{"compound": "orthorhombic Mg2CdHgS2Se2", "space_group": "Pmm2, no. 25", "system": "+3% (010) biaxial strain, out-of-plane dimension fixed", "method": "HSE06", "calculated direct band gap [eV]": 1.915}
{"compound": "cubic Ba2ZrSnO6", "space_group": "Fm-3m, no. 225", "method": "PBE0-1/3", "calculated band-gap energy [eV]": 7.4, "measured": "BaZr0.5Sn0.5O3 (alloy, Pm-3m): band gap 4.2 eV (UV-vis diffuse reflectance at room temperature)"}
{"compound": "tetragonal Ti3Pt2Al", "space_group": "P4/mmm, no. 123", "method": "HSEsol", "average DOS within approximately ±0.2 eV of the Fermi level [states/eV per atom]": 0.735, "Hill-averaged shear modulus G_H [GPa]": 81.84, "Hill-averaged Young's modulus [GPa]": 214.2, "C11 [GPa]": 263.4, "C12 [GPa]": 175.1, "C13 [GPa]": 126.5}
{"compound": "NaRh3B", "space_group": "P6/mmm", "method": "r2SCAN", "remark": "doubtful", "average DOS within approximately ±0.2 eV of the Fermi level [states/eV per atom]": 0.915}
{"compound": "triclinic SrCu2SiS3Se", "space_group": "P1, no. 1", "system": "+0.8% (001) biaxial strain", "method": "r2SCAN", "cell volume per atom [Å³ per atom]": 22}
{"compound": "La4N2S3", "space_group": "C2/c", "system": "-3% uniaxial strain along [010]", "method": "r²SCAN+D3(BJ)-ATM", "⟨ε_∞⟩": 6.307, "directionally averaged long-wavelength refractive index": 2.511}
{"compound": "trigonal ordered Hf0.2Zr0.8Se2", "space_group": "P-3m1, no. 164", "system": "uniaxial strain ε = +2% along [11-20]", "method": "r²SCAN+rVV10", "cell volume per atom [Å³ per atom]": 26}
{"compound": "rhombohedral Cs2RbMg3H9", "space_group": "R-3m, no. 166", "system": "uniaxial strain ε = -2% along [11-20]", "method": "SG4", "E(ε) − E(0) [meV atom⁻¹]": 1.053, "stress along the uniaxial loading direction (positive for tension) [GPa]": -0.997}